Computed values

Q: What does r2SCAN give for tetragonal Ta2RePd2 in I4/mmm?
A: The atomic volume is 16 A^3/atom.

Task: estimate the r2SCAN+rVV10 result for monoclinic LaSbN2 in C2/c.
Answer: ρ_calc 7.06 g cm⁻³, E_compound − E_competing phases 135 meV/atom and cohesive energy 4.87 eV/atom

Q: What does r2SCAN give for tetragonal SmMnSbO in P4/nmm?
A: The hole effective mass in the heaviest direction is 14.5 m₀, the energy separation between the highest and second-highest valence bands at the VBM k-point is 0.00 eV, the closest approach in energy of the next band to the lowest conduction band in the vicinity of the CBM is 0.00 eV, the minimum splitting between the top two valence bands near the VBM is 0.00 eV, the energy separation between the CBM and the opposite-spin conduction band edge is 0.00 eV and the magnitude of the exchange splitting of the valence band edge is 0.00 eV.

Q: What does r2SCAN give for tetragonal TiSiTe in P4/nmm?
A: The heat of formation is -0.7 eV/atom.

Task: estimate the r2SCAN+rVV10 result for monoclinic KBiS2 in C2/c.
Answer: effective mass of electrons 0.42 m₀

Q: What does r2SCAN give for scheelite-type LuVO4 in I41/a?
A: The atomic volume is 11 A^3/atom.
In experiments on LuVO4 (I41/amd), the volume is 12.80 Å³/atom (298 K, diffraction).

Q: What does r2SCAN give for tetragonal LaRu2Ga2H in P4/mmm?
A: The ρ_calc is 8.47 g cm⁻³, the E_compound − E_competing phases is 29 meV/atom and the N(EF) is 0.57 per eV per atom.

Task: estimate the r2SCAN result for tetragonal RbCaSb in P4/nmm.
Answer: electronic part of the relative permittivity at the r²SCAN level 5.41